DFT results

Crystal, Symmetry, System, measured, Method, Remark, Atomic volume [Å^3/atom]
LaCdIn2Al4, P4/mmm, -1.5% uniaxial strain along [110], -, PBEsol, -, 23
AuZnI3, C2/m, -, -, r2SCAN+rVV10, doubtful: the cell's symmetry or starting geometry may have kept it from a lower structure, 35
orthorhombic B8 Cr1 W1, #31, at p = 12 GPa, -, PET-OMat-S (machine-learned potential), -, 8
hexagonal Co1 La6 Sn2, #189, -, -, HSE06, -, 31
ScWCr, Imma, -, -, MACE-MPA-0 (machine-learned potential), -, 17
tetragonal Nb3 Ta5, #123, "(001) biaxial strain, ε = +1.5%", -, SOGGA, -, 18
hexagonal Au5 Mo1, #189, "(0001) biaxial strain, ε = +2%", -, PBEsol, -, 17
trigonal Pt4 S1 Se9 V1, #156, -, -, rev-vdW-DF2, -, 20
tetragonal As1 Fe1 Pd1 Pt4, #123, -, -, r2SCAN, -, 16
rhombohedral Mn2 Ni3, #166, "(10-10) biaxial strain, ε = -1.2%", -, MEAM (force field), -, 11
tetragonal Al2 Y3, #123, at p = 6 GPa, -, PET-OMAD-S (machine-learned potential), -, 22
CH3SiNO, Pnma, -, -, r2SCAN+D3(BJ), doubtful, 12
orthorhombic Co4 Fe3 Ni5, #25, "(001) biaxial strain, ε = +0.5%", -, EAM (force field), -, 11
tetragonal vanadium monoarsenide, #109, -, -, r2SCAN0, -, 14
hexagonal Ir1 S2 Tl1, #194, -, -, HISS, -, 20
rhombohedral Ba4 Bi1 O6, #167, -, -, PBEsol, -, 19
rhombohedral zinc aluminum selenide, #166, "(0001) biaxial strain, ε = +3%", unstrained ZnAl2Se4 (I-4): volume = 23.58 Å³/atom (diffraction), HSE06+D3, -, 25
cubic Ir1 Sb1, #216, -, -, LDA, -, 24
hexagonal As3 B2 In1, #176, -, -, rVV10, -, 22
triclinic C12H16NiO2S8, #2, -, "volume = 12.35 Å³/atom (150 K, diffraction)", rVV10, -, 12
4H hexagonal metallic silver, -, -1% [11-20] uniaxial strain, unstrained Ag (P63/mmc): volume = 18.04 Å³/atom (diffraction), OFR2, -, 17
rhombohedral Cs1 O3 Rb1 Sn2, #166, -, -, HSE06, -, 25
tetragonal Al2 Mn1 Ru3, #123, -, -, SevenNet-l3i5 (machine-learned potential), not the ground state, 13
PbSn2Mg2Te5, I4mm, -, -, HSE06, -, 30
cubic K1 N2 Sb1, #227, -, -, PBEsol, doubtful: two programs disagree under PBEsol, 22
rhombohedral Ag1 O2 Tl1, #166, "(11-20) biaxial strain, ε = +3.6%", -, SevenNet-l3i5 (machine-learned potential), -, 18
monoclinic I6 Na1 Ta1, #12, "(010) biaxial strain, ε = +1%", -, HSE06+D3, -, 41
tetragonal Mn1 Pd8, #139, -, -, r2SCAN, -, 15
monoclinic In1 Pd1, #12, -, -, HSEsol, -, 18
orthorhombic As1 Ni1 V1, #62, -, -, PBEsol, -, 13
Hg3ZnS4, Amm2, -, -, r2SCAN, -, 24
InTlF6, R-3, -, -, SOGGA11, doubtful: it relaxed to a cell whose proportions differ from the given one's by over 8%, 19